First-principles data

| Formula | Space group | Theory | Result | experimental value |
|---|---|---|---|---|
| LiH | P42/mnm, #136 | r2SCAN | atomic volume 10.2 Å3/atom | LiH (Fm-3m): volume 8.45 Å³/atom (diffraction) |
| K2Na3Mg2P2 | I4/mmm | r2SCAN+rVV10 | net spin moment 0.00 Bohr magnetons per atom | - |
| Ag2IF·H2O | P21, #4 | r2SCAN+D4 | principal component of the electric field gradient at the iodine nucleus -25.19 10²¹ V/m²; η_Q(I) 0.62; highest ¹²⁷I NQR frequency 118.2 MHz | - |
| LiGe | P4/mmm, #123 | r2SCAN | formation enthalpy -0.26 eV/atom | - |
| ScRhTe | F-43m | r2SCAN+rVV10 | formation enthalpy -1.20 eV/atom | - |
| NbBeGa2 | I4/mmm, #139 | isotropic Eliashberg theory in r2SCAN | isotropic Eliashberg T_c (r2SCAN) 0.0 K | - |
| Li2MgGa3 | R-3m | r2SCAN, from the optical spectrum | free-carrier plasma frequency ω_p 3.76 eV | - |
| Cs2Au | Cmcm | r2SCAN, for the best-conducting or the mean polarisation | lowest plasmon excitation energy (polarization-averaged or polarized along the best-conducting direction) 1.48 eV | - |